First-principles data

[DFT (PBE)] tetragonal zinc difluoride, -3% uniaxial strain along [001] (remark: doubtful): hole effective mass mh* harmonically averaged over directions = 1.692 m0
[SCAN] Cu2GeO2 [C2/c] (remark: doubtful: it includes the strain energy of another functional's geometry): E_f = -0.78 eV per atom
[DFT (PBEsol)] L12 MnNi3 [Pm-3m]: volumetric mass density = 8.916 g/cm^3, average nearest-neighbour interatomic distance = 2.478 Å, lattice parameter a = 3.504 Å, mean bond length between the Ni site and its 12 nearest neighbours = 2.478 Å; vs experiment: a = 3.593 Å (L1_2)
[rev-vdW-DF2] germanium carbide [P-6m2]: volumetric mass density = 4.444 g/cm^3, average nearest-neighbour interatomic distance = 1.867 Å, lattice parameter a = 3.234 Å, c = 6.983 Å, mean bond length between the Ge site and its 3 nearest neighbours = 1.867 Å
[r2SCAN meta-GGA] Pb3Si5 [Amm2] (remark: doubtful: it includes the strain energy of another functional's geometry): E_f = 0.35 eV per atom
[DFT (PBE)] SrCaGe [Pnma]: electron band mass = 0.23 m0
[r2SCAN meta-GGA] BiFeO3 [R3c], -1% biaxial strain in the (0001) plane (remark: not the ground state): magnetic moment = 0.92 μ_B/atom; vs experiment: BiFeO3 (perovskite): saturation moment per atom = 0.01 μB (in a saturating field, 5 K, weak ferromagnetism of canted antiferromagnet, epitaxial film, SQUID magnetometry)
[rSCAN] Hf2Ta2NbC5 [R-3m], -1% biaxial strain in the (0001) plane: DOS within ~0.2 eV of EF = 0.247 states/eV per atom
[r2SCAN meta-GGA] LuNi2B2C [I4/mmm], +0.5% biaxial strain in the (110) plane: V/N = 10.5 Å³ per atom
[DFT (PBEsol)] W2MoGe3Si3 [Cm], +1.5% uniaxial strain along [001]: maximum first-shell W–neighbour separation r_max = 2.752 Å, average strain perpendicular to the loading direction = -0.220 %
[DFT (PBEsol)] VMn2Sn [Fm-3m]: magnetic moment = 0.24 μ_B/atom
[SevenNet-0 (machine-learned potential)] ordered Sc0.5In0.5N [Cm]: E_f = -0.83 eV per atom
[DFT (PBE)] mercurous oxide [Pn-3m] (remark: doubtful): DOS within ~0.2 eV of EF = 0.226 states/eV per atom
[DFT (PBEsol)] C3Si [P-4m2], +2% biaxial strain in the (001) plane: computed minimum direct band gap = 1.531 eV
[LAK] MoTiCN [Pm]: DOS within ~0.4 eV of EF = 0.267 states/eV per atom
[r2SCAN meta-GGA] KFeSe2 [C2/c]: computed E_gap = 0.98 eV
[PET-OMat-S (machine-learned potential)] SnGe3 [P-3m1], +1.6% biaxial strain in the (0001) plane, other dimensions held (remark: without LO-TO splitting): highest-frequency Γ mode without LO–TO splitting = 254 1/cm
[MACE-MPA-0 (machine-learned potential)] boron phosphide [P6_3mc], at 10 GPa: V/N = 11.1 Å³ per atom; vs experiment: BP (F-43m) at ambient pressure: volume = 11.68 Å³/atom (diffraction)
[PBE+D3] Zn8S7Se [P3m1] (remark: doubtful: it includes the strain energy of another functional's geometry): E_f = -0.84 eV per atom
[SevenNet-l3i5 (machine-learned potential)] Y2LuScO6 [P-6m2] (remark: without LO-TO splitting): highest-frequency Γ mode without LO–TO splitting = 607 1/cm
[DFT (PBEsol)] zirconium monotelluride [Fm-3m]: V/N = 24.2 Å³ per atom; vs experiment: ZrTe (P-6m2): volume = 23.68 Å³/atom (diffraction)
[MACE-MPA-0 (machine-learned potential)] Ti3LaB [Pm-3m]: G_VRH = 16.50 GPa, E_Hill = 45.44 GPa, second-order elastic constant C11 = 119.4 GPa, second-order elastic constant C12 = 32.66 GPa, second-order elastic constant C44 = 7.47 GPa, νH = 0.377
[HSE06@PBE] Al3P2As [Imm2], -1% uniaxial strain along [001]: computed E_gap = 2.12 eV
[r2SCAN meta-GGA] RuCoSi4 [R-3m], at 6 GPa (remark: doubtful: the cell may not be fully relaxed): DOS within ~0.2 eV of EF = 0.280 states/eV per atom
[MEAM (force field)] Fe2CoNi [P4/mmm], +0.5% biaxial strain in the (100) plane: V/N = 11.6 Å³ per atom
[r2SCAN+rVV10] ZrNi3 [Pm-3m], on the lattice of TiNi3: magnetic moment = 0.00 μ_B/atom
[rev-vdW-DF2] MgCu3O4 [Amm2], on the lattice of MgSn3O4: average nearest-neighbour interatomic distance = 1.923 Å, mean bond length between the Cu site and its 4 nearest neighbours = 1.939 Å
[r2SCAN meta-GGA] InLa [Pm-3m], on the lattice of ThLa: B0 = 33 GPa
[PET-OMat-S (machine-learned potential)] barium aluminum tantalate [P4/mmm]: G_VRH = 100.7 GPa, E_Hill = 247.7 GPa, second-order elastic constant C11 = 297.0 GPa, second-order elastic constant C12 = 94.99 GPa, second-order elastic constant C13 = 104.5 GPa, second-order elastic constant C33 = 196.8 GPa
[revPBE] InGa4BN6 [Cm] (remark: doubtful: it includes the strain energy of another functional's geometry): E_f = -0.27 eV per atom
[r2SCAN+D4] ordered In0.5Ga0.5Se [R3m] (remark: doubtful: it includes the strain energy of another functional's geometry): E_f = -0.64 eV per atom
[DFT (PBEsol)] Ta2O5 [Pmmn], +1.5% biaxial strain in the (100) plane: lattice parameter a = 3.800 Å, unit-cell edge length b = 13.21 Å, c = 3.926 Å, volumetric mass density = 7.447 g/cm^3, average nearest-neighbour interatomic distance = 1.907 Å, distance from tantalum to the closest atom in its first coordination shell = 1.868 Å; vs experiment: unstrained Ta2O5 (tantite): density = 8.45 g/cm³ (calculated from X-ray cell)